DFT results

- rhombohedral bismuth selenide in R-3m, 2D form, 1 layer: DFT-PBE ionization potential 5.94 eV
- PbAl2SnO6 in R3: DFT-r2SCAN lattice constant a 5.258 Å, lattice constant c 13.67 Å, density 7.243 g/cm³, mean distance to the nearest neighbour 1.965 Å, mean distance from Al to its 6 nearest neighbours 1.963 Å
- GaAlN2 in P3m1, (11-20) surface, 9.4 Å film: HSE06@PBE calculated band gap 3.62 eV
- ZrTaCN in R3m, under +4.5% of biaxial strain in the (0001) plane: revPBE density of states within about 0.4 eV of the Fermi level 0.336 states/eV per atom
- TiNb2TaSi4 in Pmm2, neutral point defect Ti_Nb (next to 6 Si and 4 Ti), 32-atom cell: DFT-PBE density of states within about 0.4 eV of the Fermi level 0.524 states/eV per atom
- bismuth telluride (Bi2Te3) in R-3m, 2D form, 1 layer: DFT (LDA) cleavage energy 0.32 J/m²
- Cd4HgTe5 in R3m: DFT-PBEsol elastic constant C33 67.99 GPa, elastic constant C44 12.16 GPa
- NaBO2 in P21/c: SevenNet-l3i5 (machine-learned potential) energy of formation -2.25 eV per atom [measured: NaBO2 (R-3c): formation enthalpy -975.7 kJ/mol (298 K)]
- B20 nickel monosilicide in P213, (001) surface, 4.5 Å film: DFT-r2SCAN density of states within about 0.2 eV of the Fermi level 0.396 states/eV per atom
- MgCd2ZnS4 in P3m1: DFT-PBEsol bulk modulus 63 GPa
- rutile titanium dioxide in P42/mnm, (100) surface, 6.9 Å film: DFT-PBEsol ionization potential 7.82 eV [measured: TiO2 (P42/mnm): ionisation energy 8.2 eV ((110) face)]
- SrAl2Si2 in P-3m1: PW91 density of states within about 0.2 eV of the Fermi level 0.133 states/eV per atom
- Ge2SSe, neutral Ge-on-Se antisite in a sheet, 32-atom cell: DFT-PBEsol (remark: doubtful: the k-mesh, or the interpolation on it, may be too coarse) work function 4.49 eV
- CoAg in P-6m2, (11-20) surface, 8.0 Å film: DFT-PBEsol net moment 0.88 μB per atom
- Ba2TiSnO6 in Fm-3m, neutral point defect V_Ba, 30-atom cell, from the pure elements: DFT-PBE (remark: doubtful: it includes the strain energy of another functional's geometry) defect formation energy 8.27 eV
- silver arsenate (Ag3AsO4) in P-43n: DFT (LDA) density of states within about 0.4 eV of the Fermi level 0.300 states/eV per atom